| Compound | Space group | Case | Method | Remark | Result | experimental value |
|---|---|---|---|---|---|---|
| FrAgF5 | C2/m | +2% biaxial strain in the (010) plane, other dimensions held | DFT (PBEsol) | - | lowest zone-center optical phonon frequency (negative if imaginary) 27.51 1/cm | - |
| hexagonal Mg3BN3 | - | -1.5% uniaxial strain along [1-100] | DFT (r2SCAN) | - | mean atomic volume 12.3 Å³ per atom | unstrained Mg3BN3 (P63/mmc): volume 12.46 Å³/atom (diffraction) |
| W3Se2Te4 | P3m1 | - | hybrid DFT (HSE06) | - | computed electronic band gap 0.73 eV | - |
| Mg2ZrO4 | Pbam | - | SOGGA | - | enthalpy of formation -2.95 eV atom⁻¹ | - |
| Nb2RuNiSn2 | I-42d | - | B1WC | - | computed smallest direct gap 1.159 eV | - |
| K2NiF2Br2 | C2/m | - | hybrid DFT (HSE06) | without LO-TO splitting | highest Γ-point phonon frequency 460 1/cm | - |
| ordered HgMo0.5W0.5O4 | C2 | - | optB86b-vdW+U | - | hole effective mass m_h* harmonically averaged over directions 3.394 m₀ | - |
| Ag3InAl6 | P-3m1 | - | LAK | - | computed electronic band gap 0.00 eV | - |
| ordered Sc0.25In0.25Al0.5N | P2/m | +2% biaxial strain in the (001) plane | DFT (r2SCAN) | - | mean atomic volume 10.5 Å³ per atom | - |
| LiZnBiF6 | P3 | - | DFT (r2SCAN) | - | total (electronic + ionic) dielectric constant 22.2 | - |
| Sr2LaTaO6 | C2/m | - | DFT (PBEsol) | - | lowest zone-center optical phonon frequency (negative if imaginary) 33.62 1/cm; average electronic part of the relative permittivity 4.505; long-wavelength index of refraction (isotropic average) 2.123 | - |
| SrAl | R-3m | - | DFT (PBEsol) | - | computed electronic band gap 0.00 eV | - |